First-principles data

MnFePd6 (space group P4/mmm), on the lattice of MnFeNi6 by PBE => mean distance to the nearest neighbour 2.509 Å, mean distance from the Pd site to its 12 nearest neighbours 2.515 Å
tin germanide (SnGe<sub>3</sub>) (space group P-3m1), (0001) plane strained biaxially by -0.8% by GFN1-xTB (tight binding) => energy relative to the unstrained cell 1.283 meV/atom, mean in-plane stress, positive in tension -0.988 GPa
BaSrZr2O6 (space group Pmm2), -1% uniaxial strain along [010] by MACE-MPA-0 (machine-learned potential) => energy relative to the unstrained cell 1.183 meV/atom, uniaxial stress, positive in tension -2.509 GPa
AlInGa4P4As2 (space group Cm), +2% biaxial strain in the (100) plane by HSE06 => computed smallest direct gap 1.783 eV
hafnium zirconium oxide (HfZr<sub>3</sub>O<sub>8</sub>) (space group I-42m), (110) plane strained biaxially by +1.6% by PBE => hole mass (harmonic mean over directions) 1.374 m_e, energy relative to the unstrained cell 3.132 meV/atom, mean in-plane stress, positive in tension 2.445 GPa
scandium indium gallium selenide (ScInGa<sub>2</sub>Se<sub>6</sub>) (space group P-3m1) by SevenNet-l3i5 (machine-learned potential) => shear modulus (Hill average) 9.53 GPa, Young's modulus (Hill average) 25.15 GPa, elastic constant C11 59.18 GPa, elastic constant C12 20.38 GPa, elastic constant C13 10.39 GPa, elastic constant C33 27.58 GPa
palladium platinum nickel silicide (PdPt<sub>2</sub>NiSi<sub>4</sub>) (space group Pm) by LAK => computed band gap 0.00 eV
Rh-Pt-Al compound RhPtAl<sub>2</sub> (space group P4/mmm) by SevenNet-l3i5 (machine-learned potential) => elastic constant C11 168.0 GPa, elastic constant C12 206.7 GPa, elastic constant C13 177.0 GPa, elastic constant C33 214.2 GPa, elastic constant C44 54.09 GPa
CrMgPBr (space group Pmm2) by LDA => density of states within about 0.2 eV of the Fermi level 0.371 states/eV per atom, mean Fermi velocity 3.069 10⁵ m/s, spin polarisation near the Fermi level 99.72 %, largest spin moment on one atom 3.592 μB
Co-Al compound Co<sub>3</sub>Al (space group P-3m1), -2% [11-20] uniaxial strain by PBE => density of states within about 0.4 eV of the Fermi level 0.991 states/eV per atom, largest spin moment on one atom 1.729 μB, energy relative to the unstrained cell 3.526 meV/atom, uniaxial stress, positive in tension -5.056 GPa
Mn-Fe-Sn compound Mn<sub>3</sub>Fe<sub>3</sub>Sn<sub>2</sub> (space group P-6m2) by SevenNet-l3i5 (machine-learned potential) => bulk modulus 162 GPa
gallium yttrium nitride (GaY<sub>2</sub>N<sub>3</sub>) (space group P3m1) by PBE (remark: without LO-TO splitting) => top optical phonon 644 cm-1
CoNi3Al4 (space group R3) by PBE => density 5.759 g/cm³, mean distance to the nearest neighbour 2.411 Å, lattice constant a 6.542 Å, lattice constant c 8.004 Å, mean distance from the Al site to its 13 nearest neighbours 2.655 Å
Ta-Ru compound TaRu<sub>3</sub> (space group Pm-3m) by vdW-DF2 => density of states within about 0.2 eV of the Fermi level 1.278 states/eV per atom, mean Fermi velocity 4.381 10⁵ m/s
caesium hexafluorohafnate (Cs<sub>2</sub>HfF<sub>6</sub>) (space group Fm-3m), pressurized to 5 GPa by PBE => mean electron mass 5.44 m_e
KAs<sub>4</sub>O<sub>6</sub>I (space group P6/mmm), (0001) plane strained biaxially by +0.5% by HSE06@PBE => computed band gap 3.29 eV
TiTaAl6 (space group Cmmm), -3% biaxial strain in the (010) plane by r2SCAN => volume 14.9 Å³/atom
barium niobium oxide (Ba<sub>2</sub>Nb<sub>2</sub>O<sub>7</sub>) (space group Cmc2<sub>1</sub>) by PBEsol (remark: doubtful) => hole mass (harmonic mean over directions) 2.634 m_e
Mo<sub>2</sub>W<sub>2</sub>GeSi<sub>7</sub> (space group P4mm), (001) plane strained biaxially by -1.2% by revTPSS => density of states within about 0.4 eV of the Fermi level 0.126 states/eV per atom
cubic barium metatitanate (space group Pm-3m), (111) plane strained biaxially by -3% by PBEsol => volume 12.1 Å³/atom; vs observed: unstrained BaTiO3 (Pm-3m): volume = 13.14 Å³/atom (298 K, diffraction)
NaLaHf2O6 (space group P4/mmm) by PBEsol => density 7.545 g/cm³, mean distance to the nearest neighbour 2.195 Å, lattice constant a 4.052 Å, lattice constant c 8.244 Å, mean distance from the Hf site to its 6 nearest neighbours 2.052 Å
rock-salt PbSe (space group Fm-3m) by PBEsol => shear modulus (Hill average) 30.10 GPa, Young's modulus (Hill average) 76.07 GPa, elastic constant C11 138.5 GPa, elastic constant C12 11.30 GPa, elastic constant C44 17.28 GPa; vs observed: shear modulus = 25.4 GPa, Young's modulus = 65.2 GPa (300 K, ultrasonic pulse-echo), C11 = 117.8 GPa (cubic, single crystal, 298 K), C12 = 19.3 GPa (rock salt, 298 K), C44 = 16.42 GPa (rock salt, 195.8 K)
scandium indium nitride (ScInN<sub>2</sub>) (space group R-3m), pressurized to 6 GPa by PBEsol => computed band gap 1.86 eV
zirconium vanadium selenide (ZrVSe<sub>4</sub>) (space group Pc) by PBEsol => shortest distance from Zr to its first shell of neighbours 2.547 Å, longest distance from Zr to its first shell of neighbours 2.772 Å
wurtzite gallium(III) antimonide by AM05 => bulk modulus 50 GPa; vs observed: GaSb (F-43m): bulk modulus = 56.5 GPa
copper indium gallium oxide (Cu<sub>2</sub>InGaO<sub>4</sub>) (space group P2/m) by PBEsol (remark: doubtful) => hole mass (harmonic mean over directions) 1.072 m_e
indium gallium nitride (InGaN<sub>2</sub>) (space group Cm), uniaxial [010] strain of -1.5%, laterally clamped by PBEsol => mean distance to the nearest neighbour 1.994 Å, shortest distance from N to its first shell of neighbours 1.911 Å, longest distance from N to its first shell of neighbours 2.167 Å
Zr<sub>4</sub>Si<sub>5</sub>P<sub>3</sub> (space group Pm) by LDA => density of states within about 0.4 eV of the Fermi level 0.370 states/eV per atom
AlB<sub>5</sub>N<sub>5</sub>P (space group Cm), [100], [010] shear strain component = +0.75% by PBE+D3(BJ) => energy relative to the unstrained cell 0.319 meV/atom, shear stress 1.197 GPa
GeTi2O6 (space group C2) by MS2 (remark: doubtful) => mean electron mass 2.05 m_e
barium bismuth tantalum oxide (Ba<sub>2</sub>BiTaO<sub>6</sub>) (space group R-3) by PBEsol => lattice constant a 6.088 Å, lattice constant c 14.65 Å, density 8.058 g/cm³, mean distance to the nearest neighbour 2.174 Å, longest distance from Ba to its first shell of neighbours 3.080 Å
scandium aluminum nitride (Sc<sub>4</sub>AlN<sub>5</sub>) (space group I4/mmm) by PBE => bulk modulus 201 GPa